r2SCAN+D3 run on celestite (strontium sulphate) (remark: of the electrons alone, at long wavelengths) finished: refraction index = 1.64, birefringence Δn = 0.0120; vs experiment: refractive index = 1.62 (celestite, at 589 nm, single value), size of the birefringence = 0.009 (celestine, at 589 nm, gamma minus alpha)
DFT-HSE06 run on ReO3-type scandium(III) fluoride (remark: of the electrons alone, at long wavelengths) finished: refraction index = 1.42, birefringence Δn = 0.000; vs experiment: refractive index = 1.4 (single crystal, refractometry at 589 nm)
revPBE run on BaSm2ZnO5 (space group No. 62) (remark: of the electrons alone, at long wavelengths) finished: refraction index = 2.15, birefringence Δn = 0.0335
PBE0 run on YInO3 (space group P63cm) (remark: of the electrons alone, at long wavelengths) finished: refraction index = 1.94, birefringence Δn = 0.0259
DFT-PBEsol run on cubic perovskite barium lithium fluoride (remark: of the electrons alone, at long wavelengths) finished: refraction index = 1.64, birefringence Δn = 0.000; vs experiment: refractive index = 1.544 (powder, at 589 nm, grain immersion)
r2SCAN+rVV10 with independent particles and HSE06's gap, at long wavelengths run on rock salt rubidium chloride, at the r2SCAN+rVV10 geometry finished: refraction index = 1.54, birefringence Δn = 0.000; vs experiment: refractive index = 1.494 (at 589 nm)
r2SCANh run on beta-lithium metagallate (remark: of the electrons alone, at long wavelengths) finished: refraction index = 1.73, birefringence Δn = 0.0289; vs experiment: refractive index = 1.707 (single crystal, at 1600 nm, least principal value)
RPBE run on rock salt calcium monosulfide (space group No. 225) (remark: of the electrons alone, at long wavelengths) finished: refraction index = 2.19, birefringence Δn = 0.000